Computed values

At the DFT (PBEsol) level, Cd3ZnS3Te (space group P3m1) (+1% uniaxial strain along [11-20]) shows a ΔE vs. the undeformed cell of 0.209 meV per atom and a stress along the uniaxial loading direction (positive for tension) of 0.405 GPa. According to AK13, FrKMnF5 (space group Pmmm) (+3.6% shear strain between [001] and [100]) has a maximum atom-resolved spin moment of 3.787 Bohr magnetons. According to r2SCAN meta-GGA, monoclinic Ni1 O3 Pt3 S5 Sr1 (space group Cm) has a formation enthalpy of -0.80 eV/atom. At the HSE06 hybrid DFT level, Ba2IrAu (space group R3m) (+2.4% biaxial strain in the (0001) plane) (remark: doubtful: the average over energy may be far from the value at the Fermi level itself, and can even change the other way) shows a density of states within about 0.2 eV of the Fermi energy of 0.543 states/eV per atom. According to r2SCAN meta-GGA, tetragonal In2 Mn6 N1 (space group P4/mmm) has a cell volume per atom of 14.9 Å^3/atom. At the MACE-MPA-0 (machine-learned potential) level, CaMg2Au2 (space group I4/mmm) shows a single-crystal elastic constant C44 of 15.14 GPa and a VRH Poisson's ratio of 0.369. At the r2SCAN meta-GGA level, tetragonal Au4 Ca2 Ga1 Ge3 (space group P-4m2) (under an applied pressure of 8 GPa) shows a cell volume per atom of 18.8 Å^3/atom. According to PBEsol+SOC, K2UF6 (space group P-62m) has a total magnetic moment per atom of 0.18 Bohr magnetons per atom. According to evGW0@r²SCAN, orthorhombic Ag2 Ca1 Ge1 S2 Se2 (space group Fmm2) has a calculated band gap of 2.36 eV. According to DFT (PBEsol), trigonal C1 V2 (space group P-3m1) has a density of states within about 0.2 eV of the Fermi energy of 0.535 states/eV per atom, an average band velocity magnitude at E$_{F}$ of 2.156 10⁵ m/s, an isotropic shear modulus μ (Hill approximation) of 97.35 GPa, a Young's modulus (Voigt–Reuss–Hill average) of 256.9 GPa, a single-crystal elastic constant C11 of 469.2 GPa and a single-crystal elastic constant C12 of 139.2 GPa. At the vdW-DF2 level, trigonal Ca1 In2 Li2 Y1 (space group P-3m1) shows a calculated band gap of 0.00 eV. At the DFT (PBEsol) level, orthorhombic Ir2 Mn1 Ta1 (space group Pmmm) ((001) in-plane biaxial strain of +0.75%) (remark: not the ground state) shows a density of states within about 0.4 eV of the Fermi energy of 0.830 states/eV per atom, a maximum atom-resolved spin moment of 2.030 Bohr magnetons, a ΔE vs. the undeformed cell of 2.201 meV per atom and an average of the two in-plane principal stresses (tension taken as positive) of 3.411 GPa. At the r2SCAN meta-GGA level, hexagonal Pt5 W1 (space group P-62m) shows a density of states within about 0.2 eV of the Fermi energy of 1.030 states/eV per atom. According to HSE06 hybrid DFT, trigonal N1 Sc6 (space group P-31m) (remark: doubtful: it includes the strain energy of another functional's geometry) has a formation enthalpy of -0.54 eV/atom. At the rSCAN level, orthorhombic Cu2 Fe1 S4 Sn1 (space group Fmm2) (remark: doubtful: it includes the strain energy of another functional's geometry) shows a formation enthalpy of -0.48 eV/atom. In experiments on Cu2 Fe1 S4 Sn1 (I-42m), the formation enthalpy is -0.5406 eV/atom (298.15 K, calorimetry of reaction from binary sulfides). According to DFT (PBEsol), tetragonal Ga2 Ge1 Ni12 Ta1 (space group I4/mmm) ((001) in-plane biaxial strain of -1.5%) has a cell volume per atom of 11.1 Å^3/atom. According to r2SCAN meta-GGA, tetragonal Ag3 Nb1 (space group P4/nmm) (-1.5% [001] uniaxial strain) has a cell volume per atom of 17.3 Å^3/atom. At the r2SCAN meta-GGA level, trigonal Ge1 Si5 (space group P-3m1) shows a calculated band gap of 0.55 eV. At the PET-OMat-S (machine-learned potential) level, monoclinic Cd3 Se3 Te2 Zn2 (space group Cm) shows a formation enthalpy of -0.56 eV/atom. At the r2SCAN meta-GGA level, Sr4In2Zn6Sn3Ge5 (space group Fmm2) (+0.75% biaxial strain in the (001) plane) shows a cell volume per atom of 23.4 Å^3/atom. At the DFT (PBEsol) level, tetragonal Al1 Pt4 Zn3 (space group I4/mmm) (remark: without LO-TO splitting) shows a highest-frequency Γ mode without LO–TO splitting of 308 1/cm. According to r2SCAN meta-GGA, monoclinic Br8 Sn1 Sr2 (space group C2/m) has a cell volume per atom of 33.8 Å^3/atom. According to r2SCAN meta-GGA, Ti$_{2}$ZnN MAX phase ([0001]–[11-20] shear strain: +2.25%) has a density of states within about 0.2 eV of the Fermi energy of 0.495 states/eV per atom, a ΔE vs. the undeformed cell of 1.851 meV per atom and a shear stress τ of 2.014 GPa. At the DFT (PBEsol) level, tetragonal Fe7 Ge1 (space group I4/mmm) shows a density of states within about 0.2 eV of the Fermi energy of 0.877 states/eV per atom, a spin polarization near the Fermi level of -11.08 % and a maximum atom-resolved spin moment of 2.378 Bohr magnetons.